At the r2SCAN+rVV10 level, In3 S2 Sb1 (space group Cmc21) shows a formation energy per atom of -0.36 eV atom⁻¹.

According to r2SCAN+rVV10, Ga15 Ge4 Pd1 Sb8 Te4 (space group Cm) has a calculated density of 5.60 g/cc, an energy relative to the most stable decomposition products of 70 meV per atom, a cohesive energy E_c of 3.26 eV atom⁻¹ and an electronic DOS g(E_F) of 0.07 per eV per atom.

According to r²SCAN, Ba2GeS4 (space group P21/m) has a volume of 28.1 Å3/atom. Experimentally, Ba2GeS4 (Pnma) has a volume of 26.92 Å³/atom (diffraction).

At the PBEsol level, Ca2 Cu2 Zn15 (space group R-3m) shows a magnetic moment of 0.00 μB/atom.

At the r²SCAN level, Bi2In3O8 (space group Pm) shows a bulk modulus of 101 GPa.

At the r²SCAN level, C8 Mn1 N32 Si15 (space group P1) (remark: the magnetic order is undecided) shows a magnetic moment of 0.05 μB/atom.

According to r2SCANh, Al7 Ga24 In1 N32 (space group P1) has a calculated band gap in the presence of spin-orbit coupling of 3.50 eV, a calculated density of 5.62 g/cc and an energy relative to the most stable decomposition products of 9 meV per atom.

At the r²SCAN level, Cu1 La1 Pt1 Sn2 (space group P21/m) shows a volume of 22.1 Å3/atom.

At the r²SCAN level, Ca4 Ir1 O32 V8 Zr3 (space group C2) (remark: the magnetic order is undecided) shows a largest atomic magnetic moment of 0.48 μ_B, a magnetization of 0.02 T and an energy change from FM to the most stable non-FM ordering of 0.0 meV per magnetic atom.

At the r²SCAN level, a hydrogen interstitial (H_i) in Hf3 N4 Zr1 (space group P63/mmc) shows a binding energy (BE) of one additional H atom of -0.52 eV, an effective volume of one added hydrogen atom of 2.5 Å3 and a change in the cell's net magnetic moment due to a single hydrogen interstitial of 0.00 μ_B.

According to r2SCAN+rVV10, Cl2 Cu2 Te1 (space group P-1) has a shear modulus μ of 14 GPa and a Young's modulus of 37 GPa.

According to r²SCAN, Ba1 Mo2 Nb1 Te3 (space group P21/m) has a shear modulus μ of 30 GPa and a Young's modulus of 75 GPa.

According to r2SCAN+rVV10, Ca1 K2 O4 Pb1 (space group P2/c) has a calculated density of 5.21 g/cc, an energy relative to the most stable decomposition products of -17 meV per atom and a cohesive energy E_c of 4.25 eV atom⁻¹.

At the RPBE level, the (111) surface of L12 MnNi3 (space group Pm-3m) shows an adsorption energy of atomic hydrogen at the GGA-RPBE level of -0.51 eV, a CO adsorption energy (RPBE) of -1.65 eV and a RPBE adsorption energy of H relative to that of CO of 1.14 eV.

At the r2SCAN+U level, Sr4CuFe3O12 (space group P4/mmm) shows a magnetic moment of 0.53 μB/atom.

At the r2SCAN+rVV10 level, Ca6 Cd1 Mg2 (space group P-62m) shows a magnetic moment of 0.03 μB/atom.

According to derived from HSE06, and from the study of doping limits (r2SCAN, against HSE06's band edges), Cu1 Ga1 S4 Zn2 (space group I-42m) has a separation of the n-type and p-type Fermi-level pinning energies of 1.43 eV.

According to HSE06, La1 O4 Sb1 (space group C2/c) has a formation energy per atom of -2.38 eV atom⁻¹.

According to r²SCAN, Al1 C1 Nb3 (space group Cmcm) has a bulk modulus of 198 GPa.

According to r2SCAN+rVV10, Na1 P1 Si1(0001) (space group P63mc) (remark: may be polar) has a surface energy γ of 1.09 J/m².

At the r2SCAN, contact part level, Al1 Fe14 Ge1 (space group Cmmm) (element: Fe) shows a Fermi-contact part of the iron hyperfine field (HFF) of 31.6 T.

According to r²SCAN, B4 Rh5 (space group P63/mmc) has a volume of 10.8 Å3/atom. As measured, B4 Rh5 (P63/mmc) has a volume of 10.72 Å³/atom (diffraction).

At the r2SCAN+rVV10 level, Cl5 Cs2 In1 (space group Pnma) shows a volume of 31.1 Å3/atom.

At the HSE06 level, wolframite-type GaTaO4 shows a high-frequency dielectric constant of 4.35, a frequency of the lowest Γ-point optical mode of 117 cm-1 and a maximum zone-center phonon frequency with LO-TO splitting of 851 cm-1.

At the G₀W₀@r2SCAN (with r2SCAN's spin-orbit coupling added) level, Ag2 Al1 Te4 Tl1 (space group I-4) shows a calculated lowest direct G₀W₀ quasiparticle gap including SOC of 0.71 eV and a calculated G0W0+SOC direct–fundamental gap difference of 0.00 eV.

According to r²SCAN, B1 Fe4 Tm1 (space group P6/mmm) has a shear modulus μ of 93 GPa and a Young's modulus of 232 GPa.

According to r²SCAN, Ga1 Si7 Ti4(105) (space group I-4m2) has a surface energy γ of 1.83 J/m².

At the r²SCAN level, ZrNb3N4 (space group P-6m2) shows a magnetic moment of 0.00 μB/atom.

According to a learned potential, on slabs that it relaxed and DFT didn't, Cu8Ge3 (space group C2/m) has a weighted surface energy ⟨γ⟩ from the Wulff construction (slabs optimised with an ML potential, not with DFT) of 1.30 J/m², a Wulff area fraction of the main facet family from slabs relaxed with a machine-learning potential but not with DFT of 37 %, a flatness of the Wulff construction from slabs optimized with a machine-learned interatomic potential and not with DFT of 1.06, an equilibrium crystal shape (ECS) elongation from MLFF-relaxed slabs without DFT relaxation of 1.06 and a Wulff particle sphericity Ψ (surface slabs relaxed by a machine-learning force field, not DFT) of 0.93.

At the HSE06 level, Ag1 N1 Zr3 (space group Cmcm) shows a calculated VBM–CBM gap of 0.00 eV.

At the r²SCAN level, tetragonal Tl2Ba2CuO6 shows a largest atomic magnetic moment of 0.46 μ_B, a magnetization of 0.00 T, an unsigned degree of spin polarisation at E_F of 0.00 % and an energy change from FM to the most stable non-FM ordering of -37 meV per magnetic atom.

According to r²SCAN, Ba3 Nb2 Ni1 O9 (space group P-3m1) has a largest atomic magnetic moment of 1.68 μ_B, a magnetization of 0.00 T and an energy change from FM to the most stable non-FM ordering of -3 meV per magnetic atom. In experiments on it, the ordered moment is 1.81 μB (for Ni, 2 K, neutron powder diffraction) and the saturation moment per atom is 0.1467 μB (polycrystal, in a saturating field, 1.4 K, high-field DC magnetization).